r2SCAN+U+rVV10 predicts that CsKCo2Cl8 [P-1] has a largest local spin moment inside an integration sphere of 2.85 μ_B. DFT (r2SCAN) predicts that Fe2 Ga1 Zr1 [Pmma, no. 51] has a largest local spin moment inside an integration sphere of 2.51 μ_B and an energy difference E$_{non}$-AM − E$_{AM}$ between the most stable non-altermagnetic and altermagnetic orders of -277 meV per magnetic atom. r2SCAN+U predicts that Al2 Cu1 F2 O7 Si2 [Pnma, no. 62] has a largest local spin moment inside an integration sphere of 0.74 μ_B and an energy difference E$_{non}$-AM − E$_{AM}$ between the most stable non-altermagnetic and altermagnetic orders of 0.0 meV per magnetic atom. DFT (r2SCAN) predicts that palladium metaarsenate [P-31m, no. 162] has a largest local spin moment inside an integration sphere of 1.36 μ_B. In experiments on PdAs2O6 (P-31m), the ordered moment is 1.92 μB (for Pd, 5 K, neutron powder diffraction). DFT (r2SCAN) gives BaFe2C2 [I4/mmm] a largest local spin moment inside an integration sphere of 1.52 μ_B. r2SCAN+rVV10 gives MgPuI6 [P-31m] a largest local spin moment inside an integration sphere of 4.31 μ_B. DFT (r2SCAN) predicts that Cu2 Fe1 In2 Pd1 Zr2 [P-4m2, no. 115] has a largest local spin moment inside an integration sphere of 2.31 μ_B. DFT (r2SCAN) predicts that Co1 Gd3 [Pnma, no. 62] has a largest local spin moment inside an integration sphere of 7.27 μ_B and an energy difference E$_{non}$-AM − E$_{AM}$ between the most stable non-altermagnetic and altermagnetic orders of -23 meV per magnetic atom. r2SCAN+U gives MnGaAlO4 [Cmcm] a largest local spin moment inside an integration sphere of 4.27 μ_B, an average spin splitting within 1 eV below the valence band maximum of 0.004 eV, a mean spin splitting ⟨ΔE$_{s}$⟩ of the empty bands (lowest 1 eV) of 0.002 eV and an energy difference E$_{non}$-AM − E$_{AM}$ between the most stable non-altermagnetic and altermagnetic orders of 0.3 meV per magnetic atom. DFT (r2SCAN) predicts that Co1 Ge1 Mn1 [P4/nmm, no. 129] has a largest local spin moment inside an integration sphere of 3.77 μ_B. In experiments on Co1 Ge1 Mn1 (hexagonal Ni2In-type, P63/mmc), the ordered moment is 2.4 μB (for Mn, NMR). r2SCAN+U gives monoclinic ferric phosphate a largest local spin moment inside an integration sphere of 3.90 μ_B and an energy difference E$_{non}$-AM − E$_{AM}$ between the most stable non-altermagnetic and altermagnetic orders of -12 meV per magnetic atom. As measured, FePO4 (Pnma) has an ordered moment of 4.15 μB (for Fe, at 2 K, by neutron diffraction, on a powder). r2SCAN+U gives KFe(SeO4)2 [C2/m] a largest local spin moment inside an integration sphere of 4.03 μ_B.